First-principles data

Calculations on YAuAgAl (space group F-43m, #216) with LDA yield a density of states within about 0.2 eV of the Fermi level of 0.400 states/eV per atom and a mean Fermi velocity of 6.887 10⁵ m/s.
With PBEsol, we obtain for Hf4O (space group Pm-3m, #221) (remark: without LO-TO splitting) a highest zone-center phonon of 465 cm-1.
Calculations on BaPdBi2 (space group Cmcm, #63) with PBEsol yield an elastic Debye temperature of 159.8 K.
With LDA, we obtain for MgY2Al (space group Fm-3m, #225) a bulk modulus of 62 GPa.
With HSE06, we obtain for Pb2BiNbO6 (space group C2/m) (on the lattice of Ba2BiNbO6) a theoretical band gap of 2.8 eV.
Calculations on Ag2CdSnSe2Te2 (space group Fmm2, #42) with rVV10 yield a theoretical band gap of 0.0 eV.
Calculations on Ta (tantalum metal) (space group Im-3m, #229) (uniaxially strained by -1% along [001]) with HISS+SOC yield a density of states within about 0.2 eV of the Fermi level of 1.014 states/eV per atom and a mean Fermi velocity of 6.987 10⁵ m/s.
Calculations on MgZn3Se2Te2 (space group Pm, #6) with HSE06 yield a density of 4.881 g/cm³, a mean distance to the nearest neighbour of 2.531 Å, a lattice constant a of 7.331 Å, a lattice constant b of 4.242 Å, a lattice constant c of 7.359 Å and a β of the conventional cell of 109.6 °.
With vdW-DF2, we obtain for NaI2 (space group C2/m, #12) a volume of 41 Å³/atom.
Calculations on Lu2CuAu (space group Fm-3m, #225) (with the lattice vectors of Y2CuAu) with PBEsol yield a mean distance to the nearest neighbour of 3.027 Å and a mean distance from the Lu site to its 8 nearest neighbours of 3.027 Å.
With PBEsol+U, we obtain for CuMg2GaS4 (space group I-4, #82) an electron effective mass of 0.23 m_e.
With r2SCAN, we obtain for TiPTe (space group Immm, #71) a density of states within about 0.2 eV of the Fermi level of 0.113 states/eV per atom.
Calculations on Cu3Ge (tricopper germanide) (space group Pm-3m, #221) with optB88-vdW yield a density of states within about 0.2 eV of the Fermi level of 0.329 states/eV per atom and a mean Fermi velocity of 9.753 10⁵ m/s.
With PBEsol, we obtain for Cu2GaBS4 (space group I-4) a formation energy of -0.5 eV/atom.
Calculations on Zr6ZnP2 (space group P-62m, #189) with PBEsol (remark: without LO-TO splitting) yield a highest zone-center phonon of 312 cm-1.
With PBEsol, we obtain for Cd4HgSSe4 (space group R3m, #160) (biaxially strained by +1.6% in the (0001) plane, cell otherwise fixed) (remark: without LO-TO splitting) a highest zone-center phonon of 261 cm-1.
Calculations on TaNb3Se8 (space group R-3m, #166) with rev-vdW-DF2 yield a density of states within about 0.4 eV of the Fermi level of 0.542 states/eV per atom.
Calculations on Zn8S6SeTe (space group R3m) with PET-OMat-S (machine-learned potential) yield a lowest optical phonon at the zone centre (negative if imaginary) of 26.95 cm⁻¹, a mean lattice thermal conductivity at 300 K of 7.994 W/(m K), a lattice thermal conductivity across the c axis at 300 K of 9.146 W/(m K), a lattice thermal conductivity along the c axis at 300 K of 5.690 W/(m K) and a mean lattice thermal conductivity at 300 K with a single isotope of each element of 8.289 W/(m K).
Calculations on MgCd3Te4 (space group P3m1) with PET-OMat-S (machine-learned potential) yield a volume of 36 Å³/atom.
With PBEsol, we obtain for L10 NiPt (space group P4/mmm, #123) a magnetic moment of 0.5 μB/atom. Experimentally, NiPt (disordered, Fm-3m) has a saturation moment per atom of 0.25 μB (disordered, vibrating sample magnetometer).
With LDA, we obtain for RbInO2 (space group R-3m) (+1.5% uniaxial strain along [0001]) a theoretical smallest direct gap of 2.114 eV.
With MACE-MPA-0+D3(BJ) (machine-learned potential), we obtain for As2SSe2 (space group C2/m, #12) a shear modulus (Hill average) of 15.33 GPa, a Young's modulus (Hill average) of 37.48 GPa and a Poisson's ratio (Hill average) of 0.222.
With HSE06, we obtain for Sc4As3S (space group Cmmm, #65) a theoretical band gap of 0.0 eV.
Calculations on MgZr3O (space group Pm-3m, #221) with PBEsol yield a theoretical band gap of 0.0 eV.
Calculations on IrSn2 (space group Fm-3m, #225) with LDA yield a density of states within about 0.4 eV of the Fermi level of 0.432 states/eV per atom.
With r2SCAN, we obtain for Ba2Au3Ga (space group Pmm2, #25) a density of states within about 0.2 eV of the Fermi level of 0.546 states/eV per atom.
Calculations on Ag2Cu2Sn (space group I4mm, #107) with HSE06 (remark: without LO-TO splitting) yield a highest zone-center phonon of 162 cm-1.
Calculations on AgIn3Sb2Te2 (space group P-4m2, #115) with optB88-vdW yield a shear modulus (Hill average) of 13.51 GPa, a Young's modulus (Hill average) of 36.04 GPa, an elastic constant C11 of 58.24 GPa, an elastic constant C12 of 20.42 GPa, an elastic constant C13 of 30.03 GPa and an elastic constant C33 of 47.58 GPa.
With LDA, we obtain for 2H-TaS2 (space group P63/mmc) (-1.5% biaxial strain in the (0001) plane) a volume of 17 Å³/atom. Experimentally, unstrained TaS2 (P63/mmc) has a volume of 19.18 Å³/atom (diffraction).
With rVV10, we obtain for VTe2 (vanadium(IV) telluride) (space group P-6m2, #187) a largest spin moment on one atom of 1.030 μB.
Calculations on CsRb2Na3As2 (space group R-3m) with HSE06 yield a theoretical smallest direct gap of 0.745 eV.
Calculations on ilmenite-type sodium niobium oxide with AM05 yield a volume of 13 Å³/atom. Measurements on it find a volume of 12.83 Å³/atom (diffraction).